We ran r2SCAN on SrPb(CO₃)₂ (space group R3m, rhombohedral) and found that its atomic volume is 13 Å3/atom.
When BaCd₂I₆ (barium cadmium iodide) (space group Pmmn, orthorhombic) is calculated with r2SCAN+rVV10, the atomic volume is 43 Å3/atom.
We ran r2SCAN on WFeP₂ (tungsten iron phosphide) (space group P6₃/mmc, hexagonal) (no spin) and found that its atomic volume is 13 Å3/atom.
When TiO(SeO₄) (space group C2/c, monoclinic) is calculated with r2SCAN+rVV10, the atomic volume is 13 Å3/atom.
When NaTaO₂ (sodium tantalum oxide) (space group P6₃/mmc, hexagonal) is calculated with r2SCAN, the atomic volume is 11 Å3/atom.
When PdV2O6 (space group P2/m) is calculated with r2SCAN, the atomic volume is 15 Å3/atom.
When Cs₂InBrF₄ (space group P4/mmm, tetragonal) is calculated with r2SCAN+rVV10, the atomic volume is 24 Å3/atom.
We ran HSE06+D3 on SbF₃ (space group Imm2, orthorhombic) and found that its atomic volume is 16 Å3/atom. Measurements on SbF3 (Ama2) find a volume of 16.76 Å³/atom (diffraction).
When NaAuTe (sodium gold telluride) (space group P2₁/m, monoclinic) is calculated with r2SCAN, the atomic volume is 30 Å3/atom. As measured, NaAuTe (P63/mmc) has a volume of 25.54 Å³/atom (diffraction).
We ran r2SCAN+rVV10 on ZnNb₂S₄ (zinc niobium sulfide) (space group Pmc2₁, orthorhombic) and found that its atomic volume is 19 Å3/atom.
We ran r2SCAN+rVV10 on NaLiZnBr₄ (sodium lithium zinc bromide) (space group Pna2₁, orthorhombic) and found that its atomic volume is 29 Å3/atom.
We ran r2SCAN+U on MnF2 (space group Fm-3m) and found that its atomic volume is 12 Å3/atom. Experimentally, MnF2 (P42/mnm) has a volume of 13.10 Å³/atom (diffraction).